First-principles data

When cesium silver bismuth bromide (I4/mmm, no. 139) is calculated with SevenNet-0+D3(BJ) (machine-learned potential), the V/N is 36.2 Å^3/atom.
We ran DFT (LDA) on Te (Pm-3m) (-1% biaxial strain in the (001) plane) and found that its V/N is 30.5 Å^3/atom. When unstrained Te (P3121) is measured, the volume is 34.00 Å³/atom (diffraction).
When 3R-molybdenum ditelluride (R3m, no. 160) is calculated with rev-vdW-DF2, the V/N is 25.7 Å^3/atom. Experimentally, MoTe2 (P63/mmc) has a volume of 24.96 Å³/atom (diffraction).
We ran DFT-PBEsol on FeAs (F-43m) and found that its V/N is 17.3 Å^3/atom. Measurements on FeAs (Pnma) find a volume of 13.82 Å³/atom (diffraction).
When scandium gallium aluminum oxide (ScGa2AlO6) (Cm, no. 8) is calculated with SevenNet-0 (machine-learned potential), the V/N is 11.1 Å^3/atom.
We ran DFT-PBEsol on indium gallium oxide (InGaO3) (C2/m, no. 12) and found that its V/N is 11.6 Å^3/atom. In experiments on InGaO3 (P63/mmc), the volume is 11.42 Å³/atom (diffraction).
When ordered Cs0.5Rb0.5SnI3 (P4/mmm, no. 123) is calculated with DFT-PBEsol, the V/N is 46.6 Å^3/atom.
We ran DFT-PBEsol on CuS (P42/mmc) and found that its V/N is 17.4 Å^3/atom. In experiments on CuS (P63/mmc), the volume is 17.01 Å³/atom (diffraction).